First-principles data

Calculations on triclinic HgB$_2$S$_4$ [P$\bar{1}$] with r2SCAN, of the electrons alone yield a birefringence of 0.604 and an index of refraction of 2.158. With r2SCAN+rVV10, we obtain for orthorhombic Tl$_4$ZnCl$_6$ (thallium zinc chloride) [Pmn2$_1$] a magnetic moment per atom of 0.00 μB per atom. With r2SCAN, we obtain for In3AlO6 [R3] a formation energy per atom of -2.15 eV atom⁻¹. Calculations on Al2Te3 [Imm2] with at 0 K, r2SCAN yield a largest clamped electro-optic coefficient of 4.19 pm/V, a max. n³r^S of 74.6 pm/V and a maximum clamped electro-optic figure of merit n³r/ε (ε along the field) of 7.87 pm/V. With LDA, we obtain for KAlF4 [P-62m] a crystallographic density D$_x$ of 3.06 g/cm^3. Calculations on La2YNb3O12 [C2/c] with r2SCAN yield a magnetic moment per atom of 0.00 μB per atom. With r2SCAN+rVV10, we obtain for orthorhombic Pb$_2$BrCl$_3$ [Pmc2$_1$] a magnetic moment per atom of 0.00 μB per atom. Calculations on triclinic Cs$_3$LiAuI$_5$ (cesium lithium gold iodide) [P1] with r2SCAN+rVV10 yield a mean atomic volume of 41.4 Å³/atom. Calculations on trigonal Li$_2$TiP$_2$ (lithium titanium phosphide) [P$\bar{3}$m1] with r2SCAN yield a crystallographic density D$_x$ of 2.65 g/cm^3, an E$_{compound}$ − E$_{competing}$ phases of 69 meV atom⁻¹, a cohesive energy (E$_{coh}$) of 3.82 eV atom⁻¹ and a D(E$_F$) of 0.15 per eV per atom. Calculations on monoclinic ZrTaTe$_6$ (zirconium tantalum telluride) [P2$_1$/m] with r2SCAN+rVV10 yield a formation energy per atom of -0.57 eV atom⁻¹. Calculations on Hg4I [P6/mmm] with r2SCAN+rVV10 yield a formation energy per atom of -0.04 eV atom⁻¹. Calculations on rhombohedral Na$_4$BaTe$_2$ (sodium barium telluride) [R$\bar{3}$m] with r2SCAN+rVV10 yield a ratio of the second-largest to the largest principal plasma energy of 1. Calculations on CsGeI3 [R3m] with r2SCAN yield an optical permittivity ε$_{opt}$ of 6.82. With r2SCAN+rVV10, for the best-conducting or the mean polarisation, we obtain for orthorhombic LuTe$_2$ (lutetium telluride) [Immm] a lowest plasmon energy for the electric field along the most conductive direction or averaged over directions of 2.35 eV. With r2SCAN, we obtain for chalcopyrite lithium thioindate a mean atomic volume of 22.9 Å³/atom. In experiments on LiInS2 (Pna21), the volume is 22.43 Å³/atom (diffraction). Calculations on orthorhombic SnPH$_2$I [Immm] with optB86b-vdW yield a calculated smallest direct band-gap energy E$_g$,dir of 1.14 eV. With r2SCAN, we obtain for hexagonal Na$_3$Hg$_3$Pb$_2$Sb (sodium mercury lead antimonide) [P6$_3$/mcm] a formation energy per atom of -0.20 eV atom⁻¹. With r2SCAN+rVV10, we obtain for FeNiP4 [P2/m] (remark: the magnetic order is undecided) a site magnetic moment (max.) of 0.78 μB, a spontaneous magnetization of 0.00 T, an abs(P(E$_F$)) of 0.0 % and a ferromagnetic stabilization energy relative to the lowest competing magnetic order of -2.8 meV per magnetic atom. Calculations on monoclinic FrAl$_3$O$_5$ (francium aluminum oxide) [C2/c] with r2SCAN yield a crystallographic density D$_x$ of 4.13 g/cm^3 and an E$_{compound}$ − E$_{competing}$ phases of 47 meV atom⁻¹. With r2SCAN, we obtain for orthorhombic WTa$_2$Bi$_2$K$_2$O$_{12}$ [Ama2] a formation energy per atom of -2.40 eV atom⁻¹. Calculations on trigonal Li$_2$ZrBr$_6$ (lithium zirconium bromide) [P$\bar{3}$1m] with r2SCAN+rVV10 yield a wavenumber of the softest optical phonon of 64 1/cm, a maximum phonon frequency ω$_{max}$ at Γ (with NAC) of 325 1/cm and a total hyperbolic bandwidth of 139 1/cm. With r2SCAN, we obtain for Ti2TaC3 [P63/mmc] a magnetic moment per atom of 0.00 μB per atom. With r2SCAN, we obtain for Hf2BN [R-3m] a formation energy per atom of -1.37 eV atom⁻¹. Calculations on MgWO4 [P2/c] with r2SCAN+rVV10 yield a formation energy per atom of -2.63 eV atom⁻¹. Experiment gives it a formation enthalpy of -1515.9 kJ/mol (298.15 K, emf). With r2SCAN+rVV10, we obtain for half-Heusler BiPdCe a crystallographic density D$_x$ of 9.51 g/cm^3, an E$_{compound}$ − E$_{competing}$ phases of -72 meV atom⁻¹ and a cohesive energy (E$_{coh}$) of 4.78 eV atom⁻¹. Calculations on tetragonal SrZrSe$_2$ (strontium zirconium selenide) [P4/mmm] (wavelength: 633, thickness: 10) with PBEsol yield a color coordinate a* of 32, a color coordinate b* of -9, a CIE 1976 a,b chroma of 33, a solar absorptivity of a planar surface of 46 %, a luminous transmittance in daylight (10 nm film) of 82 % and a width of the spectral range with hyperbolic behavior of 0.00 eV. With r2SCAN, we obtain for hexagonal VCrP$_2$ (vanadium chromium phosphide) [P$\bar{6}$m2] a magnetic moment per atom of 0.00 μB per atom. Calculations on AlSeCl [Pnma] with r2SCAN+rVV10 yield a magnetic moment per atom of 0.00 μB per atom. With r2SCAN, we obtain for tetragonal ScSr$_2$AsS$_2$ [I4/mmm] a crystallographic density D$_x$ of 3.97 g/cm^3 and an E$_{compound}$ − E$_{competing}$ phases of 152 meV atom⁻¹. Calculations on hexagonal Hf$_3$Ti$_3$CoIn$_2$ intermetallic [P$\bar{6}$2m] with r2SCAN yield a crystallographic density D$_x$ of 9.31 g/cm^3, a cohesive energy (E$_{coh}$) of 4.94 eV atom⁻¹ and a D(E$_F$) of 0.976 per eV per atom. With PBE, we obtain for tetragonal Mn$_2$Co$_2$C (manganese cobalt carbide) [P4/mmm] a mean atomic volume of 10.7 Å³/atom. With HSE06, we obtain for trigonal Sm$_2$O$_2$Se [P$\bar{3}$m1] (remark: 4f levels left out) a calculated band-gap energy of 3.12 eV.